DFT results

Lu3NbO7 in Pnma, in the La3NbO7 lattice by r2SCAN → computed smallest direct gap 3.365 eV; vs lab value: unstrained Lu3NbO7 (alloy, Fm-3m): band gap = 3.8 eV (absorption edge in optical transmission)
C10H10O4Te2 in P-1 by HSE06+D3 → computed smallest direct gap 3.716 eV, hole mass (harmonic mean over directions) 1.274 m_e
BePb3Te3S in R3m by HISS+SOC → computed smallest direct gap 1.282 eV, hole mass (harmonic mean over directions) 0.373 m_e
Li2S in Pnma by PBEsol+D3 → computed smallest direct gap 3.913 eV